Simulation summary

monoclinic SrH4O2Cl2 [C2/c], point defect Se_Cl, site fraction 1/8 by r2SCAN meta-GGA (remark: doubtful: it includes the strain energy of another functional's geometry) -> substitution energy 3.28 eV
orthorhombic Sr5Zn6 [Cmmm], point defect V_Zn[0] (site 3 of 3), strontium-rich, 33 atoms/cell by PET-MAD-S 1.6 (machine-learned potential) -> formation energy 0.41 eV
orthorhombic WIrCo2 [Cmcm], (110) surface plane, slab thickness = 9.1 Å by mBEEF -> density of states within about 0.2 eV of the Fermi level 0.635 states/eV per atom, spin polarisation near the Fermi level -8.90 %, largest spin moment on one atom 1.534 μB
monoclinic Pt2Ag [P2_1/m], (001) surface plane, slab thickness = 8.3 Å by HISS+SOC -> work function 4.53 eV
NbS2H [R3m], sheet, 1 layer by rev-vdW-DF2 -> calculated smallest direct gap 2.846 eV
hexagonal Sc2Zn3Al [P6_3/mmc], (10-10) surface plane, slab thickness = 13.6 Å by MS-B86bl (remark: doubtful: it includes the strain energy of another functional's geometry) -> surface energy 1.35 J/m²
ZrNbW2N4 [P-6m2], (11-20) surface, 5.9 Å film by r2SCAN meta-GGA -> work function 3.89 eV
monoclinic Pb3SnSe2Te2 [Cm], (010) surface plane, slab thickness = 8.8 Å by DFT-LDA -> electron affinity 4.02 eV
chalcopyrite cadmium germanium phosphide [I-42d], vanadium dopant on a cadmium site, 25% V doping by DFT-LDA -> net spin moment of the cell 3 μB, largest spin moment on one atom 2.715 μB
CoPt4, film, in (10-11) orientation,, t_film ≈ 7 Å, surface ∥ parent {733}_cubic, outermost Pt → Pd by DFT (PBEsol) -> mean distance to the nearest neighbour 2.579 Å, height between the outermost atoms 6.624 Å, distance from a replaced site to the nearest atom of the rest of the film 2.552 Å
trigonal Hg2Zn2SeTe3 [P3m1], (11-20) surface plane, slab thickness = 8.7 Å by HSEsol -> ionization energy 5.81 eV
Ca2Cu3Ga [P63/mmc] by r2SCAN meta-GGA -> formation energy -0.23 eV per atom
monoclinic Hf2TaS3Te3 [Cm] by r²SCAN+D3(BJ) -> formation energy -1.20 eV per atom
tetragonal Tl2PtCl4Br2 [I4/mmm], (101) surface plane, slab thickness = 11.4 Å by HSE06 hybrid DFT -> ionization energy 7.39 eV
monoclinic tantalum tetratelluride (TaTe4) [C2/c], point defect Ir_Ta, site fraction 1/6 by OFR2 (remark: doubtful: it includes the strain energy of another functional's geometry) -> substitution energy 2.72 eV
orthorhombic K2CdO2 [Pbcn], (010) surface plane, slab thickness = 9.2 Å by r2SCAN meta-GGA -> surface energy 0.61 J/m²
rhombohedral CsRhSe2 [R3m], (11-20) surface plane, slab thickness = 5.8 Å by r2SCAN meta-GGA -> surface energy 0.50 J/m²
tetragonal dicobalt boride (Co2B) [I4/mcm], point defect Si_Co, 25% Si doping by DFT-LDA -> density of states within about 0.4 eV of the Fermi level 0.680 states/eV per atom, spin polarisation near the Fermi level -8.79 %, net spin moment of the cell 0.341 μB, largest spin moment on one atom 0.171 μB
perovskite LaZrNO2 by DD-PBE0 -> calculated widest gap near the Fermi level 2.864 eV, calculated gap between filled and empty levels 2.864 eV; vs experimental value: band gap = 2.8 eV
monoclinic BiSbSTe2 [Cm] by DFT-LDA -> calculated band gap 0.49 eV
triclinic Y2CoS2Te2O14 [P-1], point defect La_Y, site fraction 1/4 by r2SCAN meta-GGA -> net spin moment of the cell 6 μB, largest spin moment on one atom 2.644 μB
trigonal ordered Sn0.25Si0.75 [P3m1] by WC -> density of states within about 0.4 eV of the Fermi level 0.103 states/eV per atom
corundum-type vanadium(III) oxide, (11-20) surface plane, slab thickness = 7.2 Å by r2SCAN meta-GGA (remark: doubtful: the cells may be in different spin or electronic states, so their differences needn't come from the stated change) -> work function 4.31 eV; vs experimental value: V2O3 (R-3c): work function = 4.9 eV (average for clean surface)
Ta3W3Mo [Cm], Nb substituting for W (site 1 of 3), 1 in 12 by r²SCAN+SOC -> density of states within about 0.4 eV of the Fermi level 0.681 states/eV per atom